Calculated properties

hybrid DFT (HSE06) predicts that a 2D sheet of GeS6TaV has an ionization potential of 5.75 eV.
WC predicts that Cd4S3Se [Pmm2] (+1.6% biaxial strain in the (001) plane) has a calculated band gap of 0.65 eV.
DFT (PBE) predicts that chalcopyrite MgP2Si ([001] axis strained by +1.6%, remaining dimensions unchanged) has a hole mass (harmonic mean over directions) of 0.341 m_e, an energy relative to the unstrained cell of 1.264 meV/atom and a uniaxial stress, positive in tension of 1.291 GPa.
DFT (PBEsol) predicts that tetragonal Al2As3Ga [I-4m2] (under uniaxial strain of +2% in the [001] direction) has a lattice constant a of 3.990 Å, a lattice constant c of 17.35 Å, a density of 4.190 g/cm³, a mean distance to the nearest neighbour of 2.463 Å, a shortest distance from Al to its first shell of neighbours of 2.463 Å and a longest distance from Al to its first shell of neighbours of 2.466 Å.
DFT (PBE) predicts that tetragonal Br2ClIIn2Tl2 [P4mm] has a lattice constant a of 5.760 Å, a lattice constant c of 8.456 Å, a density of 5.685 g/cm³ and a mean distance to the nearest neighbour of 3.269 Å.
rVV10 predicts that Ti3NbO8 [P2/m] (+3% biaxial strain in the (100) plane, other dimensions held) (remark: doubtful) has a density of states within about 0.4 eV of the Fermi level of 0.397 states/eV per atom.
In the lab, unstrained LiNbS2 (P63/mmc) shows a volume of 15.49 Å³/atom (diffraction). DFT (PBEsol) gives 2H-LiNbS2 (under uniaxial strain of -3.6% in the [11-20] direction) a volume of 15.1 Å³/atom.
Experimentally, In0.5Ga0.5Se (I4/mcm) has a = 8.051, c = 6.317 Å (X-ray diffraction). rev-vdW-DF2 predicts that TlSe-type In0.5Ga0.5Se has a density of 5.548 g/cm³, a mean distance to the nearest neighbour of 2.643 Å, a lattice constant a of 8.016 Å, a lattice constant c of 6.381 Å and a shortest distance from Ga to another atom of 2.461 Å.
DFT (PBE) predicts that rhombohedral Al2InN5Sc2 [R-3m] ([11-20]–[1-100] shear strain: +4.5%) has a mean distance to the nearest neighbour of 2.131 Å, a shortest distance from N to its first shell of neighbours of 2.061 Å and a longest distance from N to its first shell of neighbours of 2.321 Å.
BLYP gives hexagonal NTi [P6_3/mmc] (under uniaxial strain of +2% in the [11-20] direction) a density of states within about 0.2 eV of the Fermi level of 0.531 states/eV per atom.
DFT (PBE) predicts that orthorhombic ordered Zn0.25Cd0.75S [Amm2] (Imm2 ordering) has a density of 4.492 g/cm³, a mean distance to the nearest neighbour of 2.464 Å, a lattice constant a of 4.097 Å, a lattice constant b of 8.221 Å and a lattice constant c of 11.65 Å.
DFT (r2SCAN) predicts that monoclinic HfO3Zn [Cm] has an electron effective mass of 0.39 m_e.
PBE+U gives CsCuFeF6 [C2/c] a largest spin moment on one atom of 4.390 μB.
DFT (PBE) gives orthorhombic AsGaInSb [Pmm2] (remark: doubtful: it includes the strain energy of another functional's geometry) a formation energy of -0.17 eV/atom.
PET-MAD-S 1.6 (machine-learned potential) gives tetragonal ordered Ba0.5Sr0.5F2 [P4/mmm] a shear modulus (Hill average) of 32.30 GPa, a Young's modulus (Hill average) of 83.27 GPa, an elastic constant C11 of 106.5 GPa, an elastic constant C12 of 42.02 GPa, an elastic constant C13 of 45.40 GPa and an elastic constant C33 of 114.4 GPa.
revPBE gives ψ-Au3In2 a density of states within about 0.2 eV of the Fermi level of 0.283 states/eV per atom.
Tersoff (force field) gives SiGe7 [P-43m] (+0.8% biaxial strain in the (111) plane) an energy relative to the unstrained cell of 1.648 meV/atom and a mean in-plane stress, positive in tension of 1.463 GPa.
DFT (r2SCAN) gives orthorhombic perovskite BaO3Ti (remark: doubtful: it includes the strain energy of another functional's geometry) an energy relative to the R3m structure of 0.10 meV/atom.
RPBE predicts that Ba2TiMnO6 [P4/mmm] (remark: not the ground state) has a formation energy of -2.60 eV/atom.
Measurements on unstrained SiZrO4 (phase not stated) find a band gap of 6.5 eV. PBE0@PBE predicts that SiZrO4 [I-4m2] (-3.6% biaxial strain in the (001) plane, other dimensions held) has a calculated band gap of 5.82 eV.
PET-OMat-S (machine-learned potential) predicts that trigonal ordered In0.5Ga0.5As [P3m1] (biaxially strained by -1.5% in the (0001) plane) has a volume of 26.1 Å³/atom.
RPBE gives tetragonal HfOSi [P4/nmm] (remark: doubtful) a density of states within about 0.2 eV of the Fermi level of 0.157 states/eV per atom.
AM05 gives Ni3Ag3Bi2 [Pm] (on the lattice of Ni3Ag3Sn2) a density of states within about 0.2 eV of the Fermi level of 0.467 states/eV per atom.
DFT (PBE) gives orthorhombic NbSi6W2 [Fmmm] a density of 8.263 g/cm³, a mean distance to the nearest neighbour of 2.640 Å, a lattice constant a of 4.594 Å, a lattice constant b of 7.984 Å, a lattice constant c of 13.79 Å and a mean distance from the Nb site to its 10 nearest neighbours of 2.658 Å.